DFT results

formula & symmetry & system & method & remark & atomic volume [Å^3/atom] & experimental value \\
\hline
V3Mn6Al2Ga & Immm & - & DFT-PBEsol & doubtful & 12 & - \\
tetragonal CO2 (carbon dioxide) & P4_2/mnm, tetragonal & 6 GPa & PBEsol+D3 & - & 11 & CO2 (Pa-3) at ambient pressure: volume = 14.82 Å³/atom (150 K, diffraction) \\
ZrTiO4 & C2 & +3% biaxial strain in the (001) plane & MS-PBEl & - & 14 & - \\
AsF4 & P1 & - & HSE06+D3(BJ) & - & 15 & - \\
trigonal Y2Tl2SSe3 & P3m1, trigonal & - & DFT (LDA) & - & 26 & - \\
tetragonal CaPtN & P4_2/mmc, tetragonal & - & r2SCAN+rVV10 & - & 17 & - \\
L12 VRh3 & - & - & HISS & - & 13 & volume = 13.66 Å³/atom (diffraction) \\
tetragonal ZrAgAl & I4mm, tetragonal & - & r2SCAN+D3(BJ)-ATM & - & 18 & - \\
LaMg6In2 & P4/mmm & - & DFT-r2SCAN & - & 25 & - \\
Ta2WSiC4 & P3m1 & -1.6% biaxial strain in the (0001) plane & DFT (LDA) & - & 12 & - \\
rhombohedral ScGa2AlN4 & R-3m, rhombohedral & - & DFT-r2SCAN & - & 10 & - \\
hexagonal Sc2Se & P6_3mc, hexagonal & - & DFT (LDA) & - & 21 & - \\
monoclinic Cd2Hg2Se3S & C2, monoclinic & - & MACE-MPA-0+D3(BJ) (machine-learned potential) & - & 28 & - \\
rhombohedral AgSbF6 (silver hexafluoroantimonate) & R-3, rhombohedral & - & BLYP & - & 18 & AgSbF6 (Ia-3): volume = 14.70 Å³/atom (diffraction) \\
tetragonal BaPdInZn2 & I4mm, tetragonal & - & DFT-HSE06 & - & 24 & - \\
MgZr2Al & P4/mmm & - & BEEF-vdW & - & 21 & - \\
monoclinic Cd3BiBr2Cl & Pm, monoclinic & - & DFT-PBEsol & - & 38 & - \\
GaSe & C2/m & - & rev-vdW-DF2 & - & 25 & GaSe (P63/mmc): volume = 24.24 Å³/atom (diffraction) \\
rock-salt lead telluride & - & - & WC & - & 34 & volume = 33.60 Å³/atom (diffraction) \\
Cs2TlInO4 & P2/m & - & DFT-r2SCAN & - & 18 & - \\
Sc2TaNbO8 & P2 & - & DFT-r2SCAN & - & 12 & - \\
cubic AlPd3 & Pm-3m, cubic & - & HISS & - & 14 & - \\
CoAuIn & Imma & - & BLYP & - & 20 & - \\
orthorhombic RbLi2O3 & Imm2, orthorhombic & - & vdW-DF2 & - & 15 & - \\
tetragonal CsPbI3 (cesium lead triiodide) & I4/mcm, tetragonal & - & DFT-HSE06 & - & 50 & CsPbI3 (Pnma): volume = 44.39 Å³/atom (293 K, diffraction) \\
hexagonal Y5Mg & P-6m2, hexagonal & - & DFT-PBEsol & - & 30 & - \\
monoclinic LaHTeSe & Pm, monoclinic & - & DFT-PBEsol & - & 26 & - \\
MgCdSeS & I41md & - & PBE0-1/3 & - & 20 & - \\
LaHf2Al4 & I4/mmm & - & TPSS & - & 21 & - \\
LiCaN & Pnma & - & DFT-r2SCAN & - & 14 & - \\
Be3ZnTe4 & P-43m & - & WC & - & 24 & - \\
tetragonal SrSiAs2 & I-42d, tetragonal & - & DFT-HSE06 & - & 25 & - \\